Simulation summary

GGA-PBEsol run on SnGePb (Imm2) finished: density of electronic states g(E) within roughly 0.2 eV on either side of the Fermi level = 0.143 states/eV per atom
GGA-PBEsol run on AgCuTa2S6 (Cmmm) (remark: doubtful: the average over energy may be far from the value at the Fermi level itself, and can even change the other way) finished: density of electronic states g(E) within roughly 0.2 eV on either side of the Fermi level = 0.207 states/eV per atom
GGA-PBE run on ordered Cd0.25Zn0.75Se0.75Te0.25 (Pmm2) finished: conduction-band effective mass = 0.07 m0
PET-OMat-S (machine-learned potential) run on GaBN2 (R3m) finished: C44 = 129.2 GPa, ν_H = 0.273, Vickers hardness (empirical model) = 18.31 GPa, polycrystalline longitudinal sound velocity = 8.706 km/s, transverse sound velocity v_t of the polycrystalline aggregate = 4.865 km/s, Debye temperature Θ_D from the average sound velocity = 781.1 K
GGA-PBEsol run on Mg4NSbBr2 (I-4m2) finished: density = 3.915 g/cm^3, avg. NN distance r_NN = 2.449 angstrom, a-axis lattice constant = 5.281 angstrom, c = 11.95 angstrom, ⟨d⟩ from the Br site to its 4 NNs = 2.731 angstrom
HSEsol run on Sr2MnPtO6 (P4/mmm) finished: computed band gap E_g = 0.00 eV
WC run on MnGeS2 (C2/m), -1.5% biaxial strain in the (001) plane, other dimensions held finished: magnetization M = 0.00 μ_B/atom
r²SCAN run on NaCoS2O8 (Pnnm) finished: magnetization M = 0.00 μ_B/atom
PBE+U run on Y2FeAlO6 (Fm-3m) finished: magnetization M = 0.50 μ_B/atom
SCAN run on B2 MnRh (remark: doubtful) finished: density of electronic states g(E) within roughly 0.2 eV on either side of the Fermi level = 0.783 states/eV per atom, average band velocity magnitude at E_F = 4.171 10⁵ m/s
AM05 run on Hf2NbCr2C5 (R3m), non-spin-polarized finished: density of electronic states g(E) within roughly 0.4 eV on either side of the Fermi level = 0.537 states/eV per atom
r²SCAN run on Zr2TaNb2N5 (Imm2), +2% uniaxial strain along [100] finished: density of electronic states g(E) within roughly 0.2 eV on either side of the Fermi level = 0.370 states/eV per atom, σ_uniaxial (tensile > 0) = 6.094 GPa
PET-OMat-S (machine-learned potential) run on CdInGaSe4 (I-4) finished: mean atomic volume = 28.5 Å3/atom
GGA-PBEsol run on ordered Sc0.5Al0.5N (P4/mmm) finished: density = 4.185 g/cm^3, avg. NN distance r_NN = 2.145 angstrom, a-axis lattice constant = 3.033 angstrom, c = 4.310 angstrom, ⟨d⟩ from the Al site to its 6 NNs = 2.148 angstrom
GGA-PBEsol run on alpha-GeTe (R3m) finished: a-axis lattice constant = 4.156 angstrom, c = 10.44 angstrom, density = 6.384 g/cm^3, avg. NN distance r_NN = 2.827 angstrom, shortest center-to-vertex distance in the Te coordination polyhedron = 2.827 angstrom, first-shell Te bond distance (max.) = 3.115 angstrom [experiment: a = 4.162, c = 10.672 Å (polycrystal, 295 K, XRD), density = 6.2 g/cm³ (rhombohedral, low-temperature, experimental density)]
GGA-PBEsol run on MoGeSi (I4mm) finished: density of electronic states g(E) within roughly 0.2 eV on either side of the Fermi level = 0.126 states/eV per atom
GGA-PBE run on HfMn6Sn6 (P6/mmm), moments aligned ferromagnetically finished: mean atomic volume = 17.4 Å3/atom
DFT-LDA run on CoPtPdRu (Pmmm) finished: magnetization M = 0.61 μ_B/atom
GGA-PBEsol run on Sb2Se2Te, isolated sheet (remark: doubtful) finished: electron affinity (EA) = 4.77 eV
PET-OMat-S (machine-learned potential) run on Pb2FeTaO6 (Pmm2), +1% isotropic strain within the (010) plane (remark: not the ground state) finished: strain energy = 1.798 meV/atom, direction-averaged in-plane stress σ_ip (positive for tension) = 2.018 GPa
GGA-PBEsol run on rhombohedral double perovskite Ba2BiSbO6, +1.6% (10-10) biaxial strain, out-of-plane dimension fixed finished: avg. NN distance r_NN = 2.196 angstrom, shortest center-to-vertex distance in the Bi coordination polyhedron = 2.333 angstrom, first-shell Bi bond distance (max.) = 2.349 angstrom
DFT-LDA run on ordered Hf0.25Ti0.75O2 (C222), uniaxial strain ∥ [100]: +2.25% finished: strain energy = 2.886 meV/atom, σ_uniaxial (tensile > 0) = 3.576 GPa
GGA-PBEsol run on L10 FePt finished: density of electronic states g(E) within roughly 0.2 eV on either side of the Fermi level = 0.639 states/eV per atom, spin polarization around the Fermi energy = -35.73 %, highest spin moment of any atom = 2.834 μ_B [experiment: ordered moment = 2.8 μB (for Fe, by neutron diffraction, on a bulk sample)]
PET-OMat-S (machine-learned potential) run on ordered PbCdS1.5Se0.5 (P3m1) finished: E_form = -0.50 eV per atom